First-principles data

According to PET-OMAD-S (machine-learned potential), MgCdHg2Te4 (Pmm2, #25) has a softest optical mode frequency at q = 0 (negative if unstable) of 13.29 cm^-1. According to DFT-PBEsol, ZrTi5Fe4Cu2 (I4/mmm, #139) has a formation energy from the elements of -0.27 eV atom⁻¹. At the r2SCAN+D3(BJ) level, Kr (Fm-3m, #225) (P = 4 GPa) shows a V/N of 32.3 Å3/atom. According to DFT-PBEsol, La6Al2NO (Fm-3m) (-1% biaxial strain in the (110) plane) has a V/N of 24.6 Å3/atom. According to TASK, C4H10Se (P1) has a directionally averaged hole effective mass (harmonic mean) of 4.437 m0. At the DFT-HSE06 level, PbH4O2Br2 (C2/m, #12) shows a computed band gap Eg of 4.29 eV. According to DFT-HSE06, Sr2AsF (R-3m, #166) has a V/N of 26.4 Å3/atom. According to DFT-r2SCAN, thortveitite-type Mn2As2O7 (non-spin-polarized) has a V/N of 12.6 Å3/atom. When Mn2As2O7 (C2/m) is measured, the volume is 12.57 Å³/atom (295 K, diffraction). According to PET-MAD-S 1.6 (machine-learned potential), In3Al4As6Sb (Imm2, #44) has a V/N of 26.0 Å3/atom. At the SG4 level, Au2Al2SeTe3 (C2, #5) shows a formation energy from the elements of -0.22 eV atom⁻¹. According to DFT-PBEsol, GaAl4N5 (I4/m, #87) (ε_[100] = -3%, uniaxial) has a computed lowest direct bandgap of 3.805 eV. According to PET-OMat-S (machine-learned potential), FeAu9Zn2 (P4/mmm) (remark: without LO-TO splitting) has a highest Γ-point phonon frequency of 146 cm^-1. At the DFT-PBEsol level, PtS2 (Pnnm, #58) shows an elastic Debye temperature θD of 235.1 K. At the rSCAN level, Ba2LaTaO6 (R-3, #148) (ε_[1-100] = +0.75%, uniaxial) (remark: doubtful) shows a directionally averaged hole effective mass (harmonic mean) of 1.627 m0. At the DFT-r2SCAN level, AuCu5P (P4/mmm, #123) (remark: doubtful: two programs disagree under PBEsol) shows a 193 nm refractive index of 1.370. According to rev-vdW-DF2, ZrSnS2Se2 (P-3m1) has a V/N of 24.2 Å3/atom.